First-principles data

According to DFT-HSE06, a substitutional Sb impurity at the Zn site (site 2 of 2) in ordered Cd0.25Hg0.375Zn0.375Te [P-4] (substituted fraction x = 1/6) has a calculated widest gap near the Fermi level of 0.610 eV and a calculated gap between filled and empty levels of 0.000 eV.
At the DFT-PBEsol level, hR24-tungsten triboride [R-3m] shows a lowest optical phonon at the zone centre (negative if imaginary) of 190.5 cm⁻¹.
According to DFT-r2SCAN, a substitutional P impurity at the C site (site 1 of 8) in NbSi3C4 [Pm] (substituted fraction x = 1/16) has a substitution energy of 1.53 eV.
At the r²SCAN+D3(BJ) level, Nb3Mo3AgAl intermetallic [R3] shows a density of states within about 0.4 eV of the Fermi level of 0.992 states/eV per atom.
According to DFT-PBEsol, the neutral W vacancy (15-fold site) in V9W4 intermetallic [R-3m] (52-site supercell, μ_V at the V-rich limit) has a formation energy of 4.84 eV.
At the DFT-HSE06 level, YNi3 [C2/m] shows a density of states within about 0.4 eV of the Fermi level of 0.307 states/eV per atom, a spin polarisation near the Fermi level of 18.07 % and a largest spin moment on one atom of 0.760 μB. In the lab, YNi3 (R-3m) shows an ordered moment of 0.057 μB (for Ni, neutron diffraction).
At the DFT-PBEsol level, the (110) surface of Co4Ni3 [Immm] (10.0 Å film) shows a density of states within about 0.2 eV of the Fermi level of 1.116 states/eV per atom, a spin polarisation near the Fermi level of -72.20 % and a largest spin moment on one atom of 1.800 μB.
At the DFT-HSE06 level, a (100) slab of ytterbium cerium selenide (YbCeSe3) [Cmcm] (4.0-Å-thick slab) shows an electron affinity of 4.81 eV.
According to HISS, palladium thallium fluoride (PdTl2F6) [P-3m1] has an electron effective mass of 2.29 electron masses.
At the DFT-r2SCAN level, a (110) slab of PtCu2Al intermetallic [F-43m] (4.2-Å-thick slab) shows a work function of 4.77 eV.
At the DFT (LDA) level, a (001) slab of potassium iridium oxide (K2IrO4) [C2/m] (11.6-Å-thick slab) (remark: doubtful: the smearing may have much effect on the result) shows a magnetic moment of 0.12 μB per atom.
According to PET-OMAD-S (machine-learned potential), Ag5In4 intermetallic [P-1] (remark: doubtful) has a shear modulus (Hill average) of 12.48 GPa, a Young's modulus (Hill average) of 35.44 GPa, a Poisson's ratio (Hill average) of 0.420, a longitudinal speed of sound in a polycrystal of 3.066 km/s, a transverse speed of sound in a polycrystal of 1.141 km/s and an elastic Debye temperature of 144.0 K.